Calculated properties

crystal  space group  system  expt.  theory  remark  result
C5H7Br2N5  Pnma  on the lattice of C5H7Cl2N5  -  rVV10  -  directionally averaged hole effective mass (harmonic mean) 1.717 m_0
trigonal AuCd2SnBi  No. 156  -  -  MACE-MPA-0 (machine-learned potential)  -  K0 43 GPa
monoclinic ordered Mg0.5Cd0.5Cl  No. 12  -  -  HISS  -  computed band gap 0.33 eV
tetragonal Mg3Lu4Al  No. 123  -1.2% isotropic strain within the (001) plane  -  DFT-PBEsol  -  density of electronic states g(E) within roughly 0.2 eV on either side of the Fermi level 0.832 states/eV per atom; E_strain 0.956 meV/atom; half-trace of the in-plane stress tensor (compression negative) -0.454 GPa
rhombohedral HgPbSTe  No. 160  -  -  SevenNet-0 (machine-learned potential)  without LO-TO splitting  highest optical phonon frequency at Γ 193 1/cm
TaMo15  Pm-3m  -  -  DFT-PBEsol  -  polycrystalline longitudinal sound velocity 6.378 km s⁻¹; polycrystalline shear wave velocity 3.371 km s⁻¹; ΘD (elastic) 450.7 K
cubic Cd3SbBr3  No. 221  -2.4% isotropic strain within the (111) plane  -  DFT-r2SCAN  -  cell length a 5.802 angstrom; mass per unit volume 5.950 g/cm³; mean NN distance 2.901 angstrom; d_min(Cd–first shell) 2.901 angstrom; longest Cd–X distance (X = first-shell neighbor) 2.901 angstrom; out-of-plane strain normal to (111) 2.591 %
cubic Cs2AgIrCl6  No. 225  -  -  SCAN  -  conduction-band effective mass 0.39 m_0
triclinic BeAg2SiTe3S  No. 1  -  -  rSCAN  doubtful  conduction-band effective mass 0.34 m_0
rhombohedral AuAlS2  No. 160  -  -  HSE06+BSE  -  median ħω of optical transitions 5.176 eV
Pt2Ni2AgRu3  I4mm  -  -  DFT-PBEsol  doubtful: it relaxed to a cell whose proportions differ from the given one's by over 8%  V/N 13.4 A^3/atom
rhombohedral ordered In0.5Ga2.5BP4  No. 160  lattice fixed to that of InGa5B2As8  -  DFT-PBEsol  -  computed band gap 0.00 eV
Pb4Se3Te  Cm  -  -  HSE12  doubtful: the cells may differ in a second way, such as a distortion that only some of them made, so their differences needn't come from the stated change  computed band gap 0.70 eV
triclinic AgCu2PTe4  No. 1  -  -  DFT-HSE06  -  computed band gap 0.00 eV
C20H8S2  P21/c  at 3 GPa  C20H8S2 (P21/c): a = 9.659, b = 4.373 Å (single crystal, 173 K, single-crystal X-ray diffraction, on the paper's own axes)  r2SCAN+D3(BJ)  doubtful: two programs disagree under rVV10  cell length a 9.517 angstrom
orthorhombic phosphorus trioxide (P2O3)  No. 36  -  P4O6 (P21/m): formation enthalpy -1600 kJ/mol (bomb combustion calorimetry)  rSCAN  doubtful: it includes the strain energy of another functional's geometry  ΔEf -1.57 eV per atom
hexagonal bismuth trifluoride (BiF3)  No. 194  -  -  DFT-PBEsol  doubtful  directionally averaged hole effective mass (harmonic mean) 1.934 m_0
hexagonal V2MoSe6  No. 187  [11-20] axis strained by +2%, remaining dimensions unchanged  -  DFT-HSE06  -  largest on-site spin moment 1.296 Bohr magnetons
tetragonal Ru4PtGa5  No. 123  -  -  r2SCAN+SOC  -  ΔEf -0.39 eV per atom
tetragonal MnFe4Co2Pd  No. 123  -  -  DFT-r2SCAN  -  mass per unit volume 8.409 g/cm³; mean NN distance 2.512 angstrom; cell length a 5.834 angstrom; c-axis length 5.831 angstrom
cubic potassium niobate  -  -  KNbO3 (Amm2): refractive index 2.3  DFT-PBEsol  -  energy at which optical absorption first reaches 10 per micrometre 2.390 eV; reflectance at 589 nm 24.21 %; refractive index at 589 nm 2.937; extinction coefficient at 589 nm 0.023; refractive index at 193 nm 1.819
hexagonal TiCu3Al2  No. 194  -  -  EAM (force field)  doubtful: it relaxed to a cell whose proportions differ from the given one's by over 8%  lowest ω_opt(Γ) (< 0 if imaginary) -71.59 1/cm
rhombohedral Cd6Zn  No. 148  -  -  DFT-PBEsol  doubtful  density of electronic states g(E) within roughly 0.2 eV on either side of the Fermi level 0.384 states/eV per atom
monoclinic Nb3PdO8  No. 8  lattice fixed to that of Nb3NiO8  -  DFT-PBEsol  -  density of electronic states g(E) within roughly 0.4 eV on either side of the Fermi level 0.253 states/eV per atom
tetragonal MnRu2In3  No. 123  -  -  DFT (LDA)  -  element-resolved orbital moment for the most magnetic element 0.046 Bohr magnetons; Voigt-Reuss-Hill Poisson ratio ν_VRH 0.309; polycrystalline longitudinal sound velocity 4.911 km s⁻¹; polycrystalline shear wave velocity 2.581 km s⁻¹; ΘD (elastic) 342.8 K
orthorhombic ZrZnPbAl  No. 47  (001)-plane biaxial strain: -2.4%, cell clamped out of plane  -  optB86b-vdW  doubtful  average Fermi velocity 5.792 10⁵ m/s
trigonal NbW3S7Se  No. 156  -  -  r2SCAN+D3(BJ)  -  V/N 18.5 A^3/atom
monoclinic MgTiSi2O7  No. 5  -  -  SevenNet-0 (machine-learned potential)  -  lowest ω_opt(Γ) (< 0 if imaginary) -83.39 1/cm
tetragonal ScB4As5  No. 82  -  -  DFT-PBEsol  -  computed minimum direct band gap 1.503 eV
orthorhombic VCr  No. 74  -  -  DFT-PBEsol  -  V/N 11.9 A^3/atom
orthorhombic LaYIr2Zn  No. 59  under 6 GPa  -  PET-OMat-S (machine-learned potential)  -  V/N 20.2 A^3/atom
tetragonal PtAlIn  No. 129  -  -  DFT (LDA)  -  density of electronic states g(E) within roughly 0.2 eV on either side of the Fermi level 0.386 states/eV per atom